- ThCr2Si2-type SrCo2P2 (No. 139), (101) surface plane, film 3.5 angstroms in thickness: GGA-PBEsol surface formation energy 1.40 J m-2
- CdI2-type HfS2, chlorine substitutional on sulfur (Cl_S), -3% (0001) epitaxial strain, dopant fraction 1/18: MACE-MPA-0+D3(BJ) (machine-learned potential) substitution energy -0.67 eV
- YInN2 (No. 141), (001) surface plane, film 9.3 angstroms in thickness: GGA-PBEsol electron work function 3.81 eV
- Ta3W3C5 (No. 8): vdW-DF-cx (remark: doubtful: it includes the strain energy of another functional's geometry) ΔEf -0.30 eV per atom
- CoCuAl (No. 107): PET-OMat-S (machine-learned potential) polycrystalline shear modulus in the Voigt-Reuss-Hill approximation 68.02 GPa, Hill-averaged Young's modulus 177.6 GPa, c11 202.3 GPa, c12 127.9 GPa, c13 132.9 GPa, c33 179.8 GPa
- Bi2Te3 (No. 166), isolated sheet, 2-layer: PET-OMAD-S+D3(BJ) (machine-learned potential) cleavage energy Ecl 0.71 J m-2
- MgZn3O4 (No. 156), neutral oxygen vacancy defect (Vac_O) (site 2 of 4), 32-atom host supercell, chemical potentials taken from the elemental phases: GGA-PBE formation enthalpy 5.28 eV
- ScCu2InO4 (No. 10), neutral native oxygen interstitial (O_i), 32-atom supercell: r²SCAN M_tot per cell 2 Bohr magnetons, largest local magnetic moment (spin contribution) 0.421 Bohr magnetons
- ZnSnO3 (No. 155), neutral tin vacancy defect (Vac_Sn), 40-atom supercell: GGA-PBEsol M_tot per cell 3.998 Bohr magnetons, largest local magnetic moment (spin contribution) 0.307 Bohr magnetons
- maslovite (PtBiTe), neutral antisite bismuth on the platinum sublattice (Bi_Pt), 24-atom supercell: r²SCAN DOS near EF (about ±0.4 eV) 0.377 states/eV per atom
- Al2Se2ClBr (No. 25), antimony substitutional on selenium (Sb_Se) (site 1 of 2), ε_biaxial = -1.2%, strain plane (001) in the ordered-cell basis, Sb doping level 25%: PBE+D3(BJ) calculated occupied-unoccupied gap 0.000 eV
- Al2Ga4P2As3Sb (No. 8): GGA-PBEsol volume per atom 22.8 Å³/atom
- CoCuAl2 (No. 123), (110) surface plane, film 6.1 angstroms in thickness: GGA-PBE (remark: doubtful) net magnetic moment μ 0.07 μB/atom
- ZrTiSi4 (F222), (110) surface, 6.4 Å film: r²SCAN DOS near EF (about ±0.2 eV) 0.494 states/eV per atom
- WMo2 (No. 164), (0001) surface plane, film 10.9 angstroms in thickness: GGA-PBEsol surface formation energy 3.38 J m-2
- BaAlSi (No. 187): MACE-MPA-0 (machine-learned potential) volume per atom 27.3 Å³/atom
- InGa5Se6, sheet: revPBE (remark: doubtful) valence band maximum below the vacuum level 5.65 eV
- AgAlSSe (No. 9), (010) surface plane, film 12.5 angstroms in thickness: PBE0@PBE CBM depth below vacuum 3.54 eV
- GaAl4As5 (No. 160), (11-20) surface plane, film 6.1 angstroms in thickness: LDA CBM depth below vacuum 5.04 eV
- ZrTe2 (P-3m1), neutral Zr vacancy, 27-atom cell: LDA DOS near EF (about ±0.4 eV) 0.363 states/eV per atom
- HfTiN (No. 65), (010) surface plane, film 7.5 angstroms in thickness: GGA-PBEsol electron work function 3.15 eV
- rock-salt GaTe, neutral antisite tellurium on the gallium sublattice (Te_Ga), 32-atom supercell: GGA-PBEsol average outward relaxation of the first-neighbor shell around the defect 0.131 Å, maximum host-atom displacement 0.131 Å
- M'-type YTaO4: SevenNet-l3i5 (machine-learned potential) volume per atom 12.7 Å³/atom [experiment: volume 12.21 Å³/atom (diffraction)]
- Cu3Au-type NaPb3, (111) surface plane, film 11.2 angstroms in thickness: GGA-PBEsol (remark: doubtful) DOS near EF (about ±0.2 eV) 0.535 states/eV per atom